DFT results

crystal	symmetry	system	theory	remark	result	experimental value
RhCoLa2Sr2	C2/m, No. 12	superlattice with 2/2 periodicity	r²SCAN+rVV10	-	volume per atom 31.8 Å3/atom	-
Nb2TaSi2	P4/mbm, No. 127	-	DFT-r2SCAN	-	formation energy from the elements -0.69 eV per atom	-
CoFeTa4	I422, No. 97	-	DFT-HSE06	-	density of states N(E) averaged over approximately E_F ± 0.4 eV 0.650 states/eV per atom	-
Ag2SnP2	P-3m1	-	OFR2	doubtful: it includes the strain energy of another functional's geometry	formation energy from the elements 0.12 eV per atom	-
Zn4PtPdY6	Pmmm, No. 47	superlattice with 1/1 periodicity	DFT-PBEsol	-	volume per atom 21.3 Å3/atom	-
CuScSi	P6_3/mmc, No. 194	-	SevenNet-0 (machine-learned potential)	-	compression modulus 99 GPa	-
CrFeSiGe	P4/nmm	1 + 1 superlattice	DFT-PBEsol	-	net magnetization 0.37 μB per atom	-
chalcopyrite-type CuPN2	-	-	DFT-r2SCAN	-	harmonic mean of the directional hole effective masses 2.059 m0	-
CuCo2Sn	P4/mmm	-	DFT-PBEsol	-	compression modulus 181 GPa	-
MgSnSbAs	Cc	-	DFT-PBEsol	doubtful: the gap is so narrow that the bands may be inverted	harmonic mean of the directional hole effective masses 0.070 m0	-
TiO2-II	-	-	rigid-ion Morse (force field)	-	volume per atom 10.4 Å3/atom	TiO2 (P42/mnm): volume 10.39 Å³/atom (300 K, diffraction)
Yb2NaKSe4	P-3m1, No. 164	superlattice with 2/2 periodicity	r²SCAN-L	-	electron effective mass 0.56 m0	-
AlZnAuCuSc4	R3m, No. 160	superlattice with 1/1 periodicity	DFT-r2SCAN	-	mass density 5.935 g cm⁻³; mean nearest-neighbor separation 2.823 angstrom; unit-cell parameter a 4.722 angstrom; cell parameter along the c axis 23.15 angstrom; average bond length from Cu to its 14 closest atoms 3.066 angstrom; average bond length from Au to its 14 closest atoms 3.107 angstrom	-
PdLuLiSi	F-43m, No. 216	-	DFT-PBEsol	-	extraordinary minus ordinary refractive index 0.000	-
Zr2Pd4ZnGa	P-6m2	2 + 2 superlattice	DFT (LDA)	-	calculated VBM–CBM gap 0.00 eV	-
Al2Pd4CaSr	Pmm2, No. 25	superlattice with 1/1 periodicity	SCAN	-	density of states N(E) averaged over approximately E_F ± 0.4 eV 0.353 states/eV per atom	-
Fe3Si	Pm-3n, No. 223	-	DFT-r2SCAN	doubtful	volume per atom 11.6 Å3/atom	Fe3Si (Fm-3m): volume 11.24 Å³/atom (diffraction)
SnCdSe	Cmme, No. 67	-	DFT-HSE06	-	calculated VBM–CBM gap 0.00 eV	-
Co2AsTe2	-	nanosheet, parallel-stacked bilayer, Te on top of Co	r²SCAN+rVV10	-	electron work function 4.79 eV	-
InSb2Se	-	nanosheet	r²SCAN+D4	-	formation energy from the elements -0.16 eV per atom	-
Al2SeSCl2	Pm, No. 6	-	G0W0+BSE	-	median ħω of optical transitions 8.200 eV	-
tetragonal GeAs	-	-	DFT-PBEsol	-	density of states N(E) averaged over approximately E_F ± 0.4 eV 0.266 states/eV per atom	-
SnIn2AgSr	I4mm, No. 107	-	vdW-DF-cx	doubtful: it includes the strain energy of another functional's geometry	formation energy from the elements -0.39 eV per atom	-
L12 Ni3Ge	Pm-3m, No. 221	-	LAK	-	density of states N(E) averaged over approximately E_F ± 0.4 eV 0.702 states/eV per atom	-
CuBSeS	I2_12_12_1, No. 24	superlattice with 1/1 periodicity	DFT (LDA)	-	harmonic mean of the directional hole effective masses 0.583 m0	-
CrTiNa2Se4	P2/m, No. 10	-	LAK	-	calculated VBM–CBM gap 0.00 eV	-
scheelite HfGeO4	-	-	WC	-	electron effective mass 0.75 m0	-
NbSeS	P3m1	3 + 3 superlattice	vdW-DF3-opt1	-	density of states N(E) averaged over approximately E_F ± 0.4 eV 0.730 states/eV per atom	-
BaMgSbH	P4/nmm	-	PET-OMat-S (machine-learned potential)	-	volume per atom 26.0 Å3/atom	-
In3GaSe2S2	Pm	-	DFT-PBEsol	-	harmonic mean of the directional hole effective masses 0.378 m0	-
Pd	Im-3m	-	DFT-r2SCAN	-	volume per atom 15.1 Å3/atom	Pd (Fm-3m): volume 14.71 Å³/atom (diffraction)
Pt2In3Ga	Pn-3m	-	DFT-r2SCAN	-	formation energy from the elements -0.57 eV per atom	-